ordered InOCl0.5Br0.5 [Pmm2, orthorhombic] by PBE+D3(BJ) => formation energy from the elements -1.43 eV atom⁻¹
SrCaTiMnO6 [Pmmm, orthorhombic] by DFT-PBEsol => formation energy from the elements -2.82 eV atom⁻¹
Pb3CoIrO6 [R-3c, rhombohedral] by DFT (r2SCAN) => highest spin moment of any atom 2.630 Bohr magnetons
ordered Hf0.4Zr0.2Ti0.4N [Imm2, orthorhombic], +1.6% (100) biaxial strain by DFT (r2SCAN) => longest Ti–X distance (X = first-shell neighbor) 2.256 Å, strain perpendicular to the (100) plane -0.968 %
TiS2 [P-3m1, trigonal], cell parameters taken from TiSe2 by r²SCAN+rVV10 (remark: without LO-TO splitting) => top zone-centre optical mode 341 1/cm
MnP-type FeAs [Pnma], +1.5% biaxial strain in the (100) plane by DFT-PBE => net magnetization 0.00 μB/atom
alpha′-CoFe, +1% (001) biaxial strain by SevenNet-l3i5 (machine-learned potential) => softest optical mode frequency at q = 0 (negative if unstable) 171.9 1/cm
CaMnO3 [Pnma], spins ferromagnetic by DFT (r2SCAN) => net magnetization 0.60 μB/atom
ZnMnTe2 [Pmmm, orthorhombic], +2.25% (010) biaxial strain by DFT-PBE => calculated E_g 0.00 eV [experiment: unstrained ZnMnTe2 (alloy, F-43m): optical gap = 2.0 eV (UV-vis-NIR absorption edge)]
B2 NiAl [Pm-3m], +3.6% uniaxial strain along [001] by DFT (r2SCAN) (remark: doubtful) => strain energy E_s 6.733 meV atom⁻¹
AlGa3N2P2 [P3m1], +2.4% biaxial strain in the (0001) plane by DFT (r2SCAN) (remark: doubtful: it includes the strain energy of another functional's geometry) => strain energy E_s 7.813 meV atom⁻¹
Eu2CrMnAs4 [Imm2, orthorhombic] by DFT-PBE (remark: doubtful) => electronic density of states near the Fermi level (within about 0.2 eV) 0.912 states/eV per atom, spin polarization ratio near the Fermi energy 7.88 %